Simulation summary

Experimentally, TlInSe2 (I4/mcm) has a volume of 27.90 Å³/atom (diffraction). When TlInSe2 (thallium indium diselenide) [P6_3/mmc] is calculated with r²SCAN+rVV10, the atomic volume is 26.6 A^3/atom.
We ran r²SCAN+rVV10 on Li4CuAlSe4 [P2_1/m] and found that its atomic volume is 18.4 A^3/atom.
When Sr3Cr4O7 [I4/mmm] is calculated with r²SCAN+U, the atomic volume is 14.0 A^3/atom.
As measured, Sr2Mn2O5 (Pbam) has a volume of 12.58 Å³/atom (diffraction). When Sr2Mn2O5 [Cmcm] is calculated with r²SCAN+U, the atomic volume is 13.4 A^3/atom.
When FeAu(CO3)2 [P-1] is calculated with r²SCANh, the atomic volume is 11.8 A^3/atom.
We ran DFT (r2SCAN) on Ba2Zn15Al2 [R-3m] and found that its atomic volume is 17.5 A^3/atom.
When BaMg2Rh4Ge2 [P4/mmm] is calculated with DFT (r2SCAN), the atomic volume is 18.2 A^3/atom.
When Na2Cu6S5 [I-4m2] is calculated with DFT (r2SCAN), the atomic volume is 16.3 A^3/atom.
When SrOs2O7 [Cmcm] is calculated with DFT (r2SCAN), the atomic volume is 12.3 A^3/atom.
When CoSb3 (Im-3) is measured, the volume is 23.05 Å³/atom (diffraction). When CoSb3 (cobalt triantimonide) [Im-3] is calculated with DFT-PBE, the atomic volume is 23.7 A^3/atom.
We ran r²SCAN+rVV10 on Ba2SrBi2 [P-3m1] and found that its atomic volume is 44.2 A^3/atom.
Experimentally, LiNH2 (I-4) has a volume of 8.13 Å³/atom (diffraction). We ran hybrid DFT (HSE06) on α-lithium amide [I-4] and found that its atomic volume is 8.0 A^3/atom.
We ran DFT (r2SCAN) on LiPbLuO4 [Cmc2_1] and found that its atomic volume is 12.0 A^3/atom.
In the lab, Yb2Pb (Pnma) shows a volume of 31.09 Å³/atom (diffraction). We ran DFT (r2SCAN) on Yb2Pb [P6_3/mmc] and found that its atomic volume is 29.1 A^3/atom.
We ran DFT-PBE on Hf3Ta2Pt3 [P6_3/mcm] and found that its atomic volume is 18.8 A^3/atom.
When BeAlReO6 [P2_1] is calculated with r²SCAN+rVV10, the atomic volume is 12.6 A^3/atom.